DFT results

We ran rVV10 on Hf3S3SeTe2 in P31m, #157 (sheared by +1.12% between the [11-20] and [0001] axes) and found that its energy relative to the unstrained cell is 0.096 meV/atom and its shear stress is 0.103 GPa.
We ran r²SCAN on Co2Si in P63/mmc and found that its formation energy is -0.21 eV/atom. Experiment gives Co2Si (Pnma) a formation enthalpy of -115.9 kJ/mol (298 K).
When Au2GaAlSe4 in I-42m is calculated with GGA-PBEsol, the volume is 24.1 Å³/atom.
We ran HSE on SnK2H6 in Fm-3m, #225 and found that its theoretical smallest direct gap is 2.659 eV.
When strontia (SrO) in P63/mmc, #194 is calculated with HSE, the theoretical band gap is 4.51 eV. Measurements on SrO (rocksalt, Fm-3m) find a band gap of 6.1 eV (powder, O K-edge XES and XAS).
We ran r²SCAN on AgBSe2 in C2/m, #12 and found that its formation energy is -0.12 eV/atom.
When GaHf2N in R-3m, #166 is calculated with rev-vdW-DF2, the density of states within about 0.2 eV of the Fermi level is 0.362 states/eV per atom and the mean Fermi velocity is 5.122 10⁵ m/s.
When CuFePtNi3 in P4mm is calculated with BEEF-vdW, the density of states within about 0.4 eV of the Fermi level is 1.065 states/eV per atom, the spin polarisation near the Fermi level is -46.14 % and the largest spin moment on one atom is 2.703 μB.
We ran GGA-PBEsol on BiScO3 in Cc, #9 (+1.5% equibiaxial strain in (001)) (remark: without LO-TO splitting) and found that its highest zone-center phonon is 645 cm-1.
We ran MACE-MPA-0 (machine-learned potential) on In5N4Sb in R3m and found that its elastic constant C44 is 10.60 GPa, its Poisson's ratio (Hill average) is 0.324, its longitudinal speed of sound in a polycrystal is 3.618 km/s, its transverse speed of sound in a polycrystal is 1.846 km/s and its elastic Debye temperature is 225.2 K.
When Ba2Ta2O7 in Imma is calculated with r²SCAN, the theoretical smallest direct gap is 3.695 eV.
We ran MGGAC on AgCuCl2 in P-4m2, #115 and found that its hole mass (harmonic mean over directions) is 1.221 m_e.